| Formula | Space group | System | Theory | Remark | Result | expt. |
|---|---|---|---|---|---|---|
| CrTaO4 | I4_1md, No. 109 | (110) facet, 9.3 Å thick film | PBE | - | valence band maximum below the vacuum level 6.18 eV | - |
| ilmenite-type LiNbO3 | R-3, No. 148 | - | PBE | - | mean atomic volume 11.4 A^3/atom | volume = 11.26 Å³/atom (diffraction) |
| ZrSSe | P3m1, No. 156 | 2D slab, 5-layer-thick film | rev-vdW-DF2 | - | harmonic mean of the directional hole effective masses 0.215 m0 | - |
| SnSiO4 | P-42_1m, No. 113 | (100) facet, 6.8 Å thick film | PBEsol+D3(BJ) | - | valence band maximum below the vacuum level 7.58 eV | - |
| InN | - | thin film exposing the (110) face, thickness ~8 Å, Ti replacing the outermost In atoms | PBEsol | - | WF 3.45 eV | - |
| GaAlSbAs | R3m | (11-20) surface, 8.3 Å film | PBEsol | - | γ_surf 0.62 J/m² | - |
| fcc Cu | - | (001) facet, 10.7 Å thick film | CHGNet 0.3.0 (machine-learned potential) | - | γ_surf 1.02 J/m² | Cu (Fm-3m): mean surface energy = 1.65 J/m² |
| InGa3Al4P6As2 | Cm, No. 8 | - | HSE06 | - | theoretical band gap 2.08 eV | - |
| Si2CGe | P-4m2 | As substituting for Ge, 1 in 8 | PBEsol | - | lattice constant a 3.482 Å; lattice constant c 9.947 Å; average distance from the impurity site to the 4 nearest atoms 2.342 Å; ΔV_atom/V_atom -0.165 % | - |
| Ge5Si | P3m1 | (11-20) surface, 8.1 Å film, hydrogen-capped | PET-OMat-S (machine-learned potential) | - | surface energy γ relative to the bulk crystal and gas-phase H2 0.214 J/m² | - |
| ThNi2 | Fd-3m | neutral Th vacancy, 24-atom cell, Th-rich | LDA | doubtful: it includes the strain energy of another functional's geometry | ΔE_f -0.65 eV | - |
| AuCuSn2 | P-3m1, No. 164 | - | PBEsol | - | average DOS within approximately ±0.2 eV of the Fermi level 0.321 states/eV per atom; mean magnitude of the group velocity on the Fermi surface 11.32 10⁵ m/s; G_VRH 32.21 GPa; polycrystalline Young's modulus (Hill) 86.69 GPa; C11 123.8 GPa; C12 83.42 GPa | - |
| Cu2ZnO4 | Fddd, No. 70 | point defect Cd_{Cu}, 1/8 substitution | PET-MAD-S 1.6 (machine-learned potential) | - | substitution energy E_sub 0.26 eV | - |
| wurtzite AlN | P6_3mc, No. 186 | - | HSE06@PBE | - | theoretical width of the largest electronic gap close to E_F 5.376 eV; theoretical energy separation between the highest filled and lowest empty states 5.376 eV | band gap = 6.0 eV (hexagonal) |
| rock-salt SiC | - | - | PBE | - | lattice constant a 4.055 Å; mass density 3.995 g/cm^3; ⟨d_NN⟩ 2.027 Å; shortest interatomic distance d_min 2.027 Å | SiC (phase not stated): density = 3211 kg/m³, or 3.211 g/cm³ (whisker) |
| BiSbSe3 | C2/m, No. 12 | 2D slab, 1-layer | PBE+D3(BJ) | - | valence band maximum below the vacuum level 5.66 eV | - |